First-principles data

With r²SCAN, we obtain for a sheet of PbO a CBM depth below vacuum of 1.82 eV.
Calculations on LiNbO3 (space group Amm2) with PBEsol yield a ρ_calc of 4.003 g/cc, an average nearest-neighbor distance of 1.874 angstrom, a lattice parameter a of 3.857 angstrom, a cell parameter along the b axis of 5.482 angstrom, a lattice parameter c of 5.801 angstrom and an average distance from the Li site to its 12 nearest neighbors of 2.781 angstrom. As measured, LiNbO3 (R3c) has a density of 4.65 g/cm³ (single crystal, 298 K).
With PBE+D3(BJ), we obtain for rock-salt InN (space group Fm-3m, No. 225) an average volume per atom of 12.9 Å^3/atom. Experimentally, InN (P63mc) has a volume of 15.39 Å³/atom (diffraction).
With PBE, we obtain for Ge2Sn (space group P-3m1, No. 164) a ρ_calc of 5.208 g/cc, an average nearest-neighbor distance of 2.591 angstrom, a lattice parameter a of 4.270 angstrom, a lattice parameter c of 10.66 angstrom and an average distance from the Sn site to its 4 nearest neighbors of 2.747 angstrom.
Calculations on LaNbO4 (space group P-4m2, No. 115) with GW (G0W0 from PBE) yield a theoretical direct gap E_g,dir of 3.028 eV. In experiments on LaNbO4 (C2/c), the optical gap is 4.35 eV (from a fit that allows for excitons, at an unstated temperature, by diffuse reflectance, on a powder).
Calculations on PbZnSSe (space group P3m1, No. 156) with PBEsol (remark: doubtful: it includes the strain energy of another functional's geometry) yield an E_f of -0.45 eV atom⁻¹.
Calculations on HfNbO4 (space group Pc, No. 7) with PBEsol yield an average distance from the Nb site to its 7 nearest neighbors of 2.108 angstrom.
With PBEsol, we obtain for a 2D slab of WMoTe4 (remark: without LO-TO splitting) a highest-frequency Γ mode without LO–TO splitting of 287 cm-1.
With LDA (VWN), we obtain for V2TaMoC4 (space group C2/m) an average DOS within approximately ±0.2 eV of the Fermi level of 0.461 states/eV per atom.
With PBEsol+D3(BJ), we obtain for Sn (space group Pm-3m, No. 221) (remark: doubtful) an average DOS within approximately ±0.2 eV of the Fermi level of 0.541 states/eV per atom.
Calculations on SnSi6C7 (space group R3m) with GFN1-xTB (tight binding) yield an average volume per atom of 11.5 Å^3/atom.
Calculations on ZrVN2 (space group P4/mmm, No. 123) with LDA yield a magnetization M of 0.00 Bohr magnetons per atom.
Calculations on TaW6 (space group Fmmm, No. 69) ((010) biaxial strain, ε = +2%) with SevenNet-l3i5 (machine-learned potential) yield an average volume per atom of 16.7 Å^3/atom.
Calculations on MnFeCoNi (space group Pmm2, No. 25) (+1.6% [100] uniaxial strain, lateral dimensions fixed) with PBEsol yield an average DOS within approximately ±0.4 eV of the Fermi level of 1.245 states/eV per atom, a maximum local spin moment of 2.417 Bohr magnetons, an E(ε) − E(0) of 2.976 meV atom⁻¹ and a uniaxial normal stress (compression negative) of 5.697 GPa.
Calculations on Pb5S2Se3 (space group R-3m, No. 166) with PBE yield a lattice parameter a of 4.336 angstrom, a lattice parameter c of 53.12 angstrom, a ρ_calc of 7.700 g/cc, an average nearest-neighbor distance of 3.058 angstrom, a shortest Pb–neighbor distance in the first coordination shell of 3.020 angstrom and a d_max from Pb to its first coordination shell of 3.099 angstrom.
Calculations on InGa4AlP6 (space group P3m1) with PBE yield an E_f of -0.40 eV atom⁻¹.
Calculations on W3MoO12 (space group P4, No. 75) (-2% [001] uniaxial strain) with PBE yield an E(ε) − E(0) of 1.982 meV atom⁻¹ and a uniaxial normal stress (compression negative) of -2.837 GPa.
Calculations on 3R-MoS2 (space group R3m) (+1% biaxial strain in the (0001) plane, other dimensions held) with non-SCC DFTB+LJ (tight binding) yield a m_e* of 0.85 m0. In experiments on MoS2 (P63/mmc), the electron mass is 0.85 m_e (approximate, electron-doped surface layer, density of order 1e13 cm-2, ARPES).
Calculations on Ta5VC6 (space group C2/m, No. 12) with PET-OMat-S (machine-learned potential) yield a K_0 of 308 GPa.
Calculations on IrCo (space group C2/m, No. 12) with MACE-MPA-0 (machine-learned potential) yield an average volume per atom of 12.8 Å^3/atom.
With PET-MAD-S 1.6 (machine-learned potential), we obtain for ScGaAl2N4 (space group Cm, No. 8) (-4.5% [010] uniaxial strain) an average volume per atom of 11.4 Å^3/atom.
With PBE+U, we obtain for GeMnAlO4 (space group Pnma, No. 62) an E_f of -2.22 eV atom⁻¹.
With r²SCAN, we obtain for Nb2Al3C4 (space group P63/mmc, No. 194) an average volume per atom of 11.2 Å^3/atom.
With PBEsol, we obtain for TiPtSiGe (space group Pmc21) (+4.5% biaxial strain in the (001) plane, other dimensions held) (remark: doubtful: it relaxed to a cell whose proportions differ from the given one's by over 8%) an average DOS within approximately ±0.2 eV of the Fermi level of 0.713 states/eV per atom, an E(ε) − E(0) of 55.99 meV atom⁻¹ and a mean in-plane stress (negative in compression) of 11.46 GPa.